First-principles data

copper niobate (space group P-1), Au_Cu center, 1 in 4 by r²SCAN (remark: not the ground state) => a-axis lattice constant 3.851 Å, b lattice parameter 5.189 Å, lattice constant c 6.543 Å, average bond length at the dopant site (4 nearest neighbors) 2.112 Å, ΔV/V (per-atom volumes) 2.034 %
Hf2InZn, slab cut parallel to the (110) plane, about 8 Å thick by PBEsol => a-axis lattice constant 4.271 Å, b lattice parameter 8.319 Å, average nearest-neighbor distance 2.874 Å, thickness between the outermost atoms 6.759 Å
molybdenum phosphide (space group P3m1), Sb_Mo center, 1 in 18 by r²SCAN => a-axis lattice constant 3.273 Å, lattice constant c 3.194 Å, average bond length at the dopant site (6 nearest neighbors) 2.618 Å, ΔV/V (per-atom volumes) 2.744 %
corundum-type indium oxide (space group R-3c), Sr_In center, 1 in 16 by r²SCAN => a-axis lattice constant 5.547 Å, lattice constant c 14.64 Å, average bond length at the dopant site (6 nearest neighbors) 2.443 Å, ΔV/V (per-atom volumes) 1.990 %
Cd2HgSeTe2 (space group Cm), Cl substituting for Se, 1 in 6 by r²SCAN => a-axis lattice constant 15.11 Å, b lattice parameter 4.610 Å, lattice constant c 6.406 Å, average bond length at the dopant site (4 nearest neighbors) 2.970 Å, ΔV/V (per-atom volumes) 1.570 %
Cd6MgTe7 (space group Cm) by r²SCAN => a-axis lattice constant 8.014 Å, b lattice parameter 32.39 Å, lattice constant c 4.631 Å
Mg3Se2Te (space group Cc), Sb_Te center, 1 in 8 by HSE06 => a-axis lattice constant 7.508 Å, b lattice parameter 13.04 Å, lattice constant c 7.429 Å, average bond length at the dopant site (4 nearest neighbors) 2.815 Å, ΔV/V (per-atom volumes) 0.122 %
La6InSn2 (space group P-62m) by r²SCAN => a-axis lattice constant 8.758 Å, lattice constant c 4.601 Å, volumetric mass density 6.442 g/cc, average nearest-neighbor distance 3.325 Å, separation of the closest pair of atoms 3.228 Å
platinum digermanide (space group Pnnm) by PBEsol => a-axis lattice constant 5.765 Å, b lattice parameter 6.216 Å, lattice constant c 2.922 Å [observed: a = 5.779, b = 6.197, c = 2.914 Å (diffraction, on the paper's own axes)]
Co2PdSe12Ta4, two-dimensional structure by PBEsol => a-axis lattice constant 3.358 Å, b lattice parameter 18.00 Å, thickness between the outermost atoms 5.170 Å
AlAu2Mn (space group P4/mmm), Ni_Mn center, 1 in 8 by r²SCAN (remark: not the ground state) => a-axis lattice constant 4.412 Å, lattice constant c 3.298 Å, average bond length at the dopant site (12 nearest neighbors) 2.837 Å, ΔV/V (per-atom volumes) -1.158 %
AgCu2PS4 (space group Pmn21) by r²SCAN => a-axis lattice constant 7.632 Å, b lattice parameter 6.268 Å, lattice constant c 6.176 Å [observed: a = 7.632, b = 6.292, c = 6.176 Å (single crystal, 293 K, single-crystal X-ray diffraction, on the paper's own axes)]
Ti6CO2 (space group P-31m), B substituting for O, 1 in 6 by r²SCAN => a-axis lattice constant 5.219 Å, lattice constant c 4.833 Å, average bond length at the dopant site (6 nearest neighbors) 2.188 Å, ΔV/V (per-atom volumes) 1.877 %
AlInSe3, two-dimensional structure by r²SCAN => a-axis lattice constant 3.931 Å, thickness between the outermost atoms 6.428 Å
NbS8TaW2 (space group P3m1) by r2SCAN+rVV10 => a-axis lattice constant 3.248 Å, lattice constant c 24.71 Å
Sr2AlNbO6 (space group Fm-3m), Ru substituting for Nb, 1 in 4 by r²SCAN => a-axis lattice constant 7.769 Å, average bond length at the dopant site (6 nearest neighbors) 1.953 Å, ΔV/V (per-atom volumes) -0.778 %